Computed values

LDA gives Mg2CdHg2S2Te3 (space group Cm) a ΔHf of -0.57 eV per atom.
PET-OMat-S+D3(BJ) (machine-learned potential) gives wurtzite CdS (space group P63mc) a volume per atom of 25.2 Å3/atom. Experimentally, CdS (P63mc) has a volume of 25.12 Å³/atom (diffraction).
GGA-PBEsol gives In3AlP4 (space group P3m1) a volume per atom of 24.1 Å3/atom.
GGA-PBEsol predicts that GaIn3O6 (space group R3) has an a-axis lattice constant of 5.392 Å and a unit-cell edge length c of 14.23 Å.
HSE06@PBE gives the (11-20) surface of K2PtC2 (space group P-3m1) (7.6 Å film) a calculated VBM–CBM gap of 1.20 eV.
PET-OMat-S (machine-learned potential) predicts that rock-salt CsBr has a volume per atom of 50.6 Å3/atom.
PBEsol+D3(BJ) gives InGaSe2 (space group P-3m1) an electron effective mass m* of 0.07 m₀.
GGA-PBEsol gives InAl2As3 (space group P3m1) a calculated VBM–CBM gap of 0.79 eV.
GGA-PBE gives the Mg3SSe2(11-20) surface (space group P3m1) (film 6.2 angstroms in thickness) a mean NN distance of 2.469 Å, a distance between the top and bottom atomic planes of the slab of 4.512 Å and a shortest interatomic distance of 2.374 Å.
GGA-PBEsol predicts that the Li3PS4(100) surface (space group I-42m) (film 5.5 angstroms in thickness) has a mean NN distance of 2.140 Å, a distance between the top and bottom atomic planes of the slab of 4.976 Å and a shortest interatomic distance of 2.000 Å.
MACE-MPA-0 (machine-learned potential) predicts that the point defect Hf_i⁰ in HfVN2 (space group P-6m2) (relative to the pure elements, supercell of 32 atoms) has a formation energy E_f of 2.82 eV.
GGA-PBEsol gives the Ni2GeSi(001) surface (space group P21/m) (film 5.7 angstroms in thickness) an electronic density of states near the Fermi level (within about 0.2 eV) of 0.561 states/eV per atom.